First-principles data

At the vdW-DF-cx level, Cu$_{2}$ZnI$_{4}$ [I$\bar{4}$2m, #121] shows a calculated electronic band gap of 1.7 eV. Measurements on Cu2ZnI4 (I-42m) find a band gap of 3.1 eV (film, optical absorption). At the PET-OMat-S (machine-learned potential) level, SrMgAuSi2 [F222] shows a volume per atom of 21 Å³/atom. According to SevenNet-l3i5 (machine-learned potential), KSr$_{2}$O$_{6}$I [R$\bar{3}$, #148] has a bulk modulus K of 48 GPa. According to HSE06, Mg$_{3}$CaO$_{4}$ [Pmmm, #47] has a calculated electronic band gap of 5.7 eV. According to HSE06, Ti$_{5}$Ru [Cmmm, #65] (+3% strain applied along the [100] axis) has a density of states N(E) averaged over approximately E$_{F}$ ± 0.2 eV of 0.717 states/eV per atom, a strain energy per atom of 9.961 meV/atom and a uniaxial stress (+ tensile, − compressive) of 6.463 GPa. At the DD-r²SCANH level, Ca3Tl3SeS2Cl3 [Cm] (+2% uniaxial strain along [100]) shows a calculated electronic band gap of 4.0 eV. At the HISS+SOC level, NbWSiC3 [P3m1] shows a density of states N(E) averaged over approximately E$_{F}$ ± 0.2 eV of 0.261 states/eV per atom. According to r2SCAN, SrNi$_{2}$B$_{2}$N [I4/mmm, #139] (lattice fixed to that of SrRh$_{2}$B$_{2}$N) has a density of states N(E) averaged over approximately E$_{F}$ ± 0.2 eV of 0.536 states/eV per atom, a direction-averaged Drude plasma frequency of 4.370 eV, an intraband plasma frequency ω$_{p}$ (E ∥ ab) of 4.610 eV, a bare c-axis plasma frequency ω$_{p}$,c of 3.846 eV, a bulk resistivity × MFP, directional mean of 11.14 10⁻¹⁶ Ω m² and a basal-plane ρλ of 9.877 10⁻¹⁶ Ω m². At the r2SCAN level, ZrIrCuAl [F-43m] (remark: without LO-TO splitting) shows a highest Γ-point phonon frequency of 267 cm⁻¹. According to HSE06+D3(BJ), Ga$_{4}$Se$_{3}$S [P6$_{3}$mc, #186] has an E$_{form}$ of -0.7 eV atom⁻¹. At the HISS level, BiGa$_{2}$Al$_{3}$As$_{6}$ [P3m1, #156] (lattice fixed to that of InGa$_{2}$Al$_{3}$As$_{6}$) shows a calculated lowest direct band-gap energy E$_{dir}$ of 1.038 eV. According to BEEF-vdW, Y2ScInN4 [P4/mmm] (-1.5% biaxial strain in the (001) plane, other dimensions held) (remark: without LO-TO splitting) has a highest Γ-point phonon frequency of 480 cm⁻¹. According to PBEsol, W$_{6}$Pb$_{2}$GeP$_{3}$ [Cmm2, #35] has a longitudinal wave velocity of the polycrystalline aggregate of 4.513 km/s, a transverse sound velocity v$_{t}$ of the polycrystalline aggregate of 2.666 km/s and a θ$_{D}$ from elastic constants of 345.7 K. According to r2SCAN, zinc-blende BN (+1.2% strain applied along the [001] axis) has a volume per atom of 6 Å³/atom. When unstrained BN (F-43m) is measured, the volume is 5.91 Å³/atom (diffraction). At the PBEsol level, KCuO [I4/mmm] shows an E$_{form}$ of -1.0 eV atom⁻¹. At the PBEsol level, SrPbS$_{2}$O$_{8}$ [P$\bar{3}$m1, #164] (lattice fixed to that of SrCaS$_{2}$O$_{8}$) shows a wavenumber of the lowest-lying optical phonon at the Brillouin zone centre (negative if imaginary) of -77.98 cm⁻¹. According to BEEF-vdW, Fe$_{6}$ZnGe [P4/mmm, #123] has a volume per atom of 12 Å³/atom. According to r²SCANh, RbBa2TaO5 [Immm] (+1.6% biaxial strain in the (010) plane) has a calculated lowest direct band-gap energy E$_{dir}$ of 4.427 eV. At the HSE06 level, Ga$_{5}$P$_{3}$Sb$_{2}$ [I$\bar{4}$m2, #119] shows a calculated electronic band gap of 1.0 eV. At the PBEsol level, SnPb5SiC [I-4] shows a density of states N(E) averaged over approximately E$_{F}$ ± 0.4 eV of 0.282 states/eV per atom and a highest Gamma-point phonon wavenumber of the calculated cell of 437.6 cm⁻¹. At the r2SCAN level, SrCdNBr [R-3m] shows a volume per atom of 21 Å³/atom. According to r2SCAN, Ge2MoSiO6 [R3] has a density of states N(E) averaged over approximately E$_{F}$ ± 0.4 eV of 0.305 states/eV per atom, a spin polarisation near the Fermi level of 100 % and a largest local magnetic moment (spin contribution) of 1.748 μB. According to PBEsol, Li$_{2}$Pb$_{2}$S$_{3}$ [C2/m, #12] (remark: without LO-TO splitting) has a highest Γ-point phonon frequency of 405 cm⁻¹. According to PBEsol, KAgZnS$_{2}$ [P2/c, #13] (remark: doubtful: it relaxed to a cell whose proportions differ from the given one's by over 8%) has a static ε$_{r}$ of 13.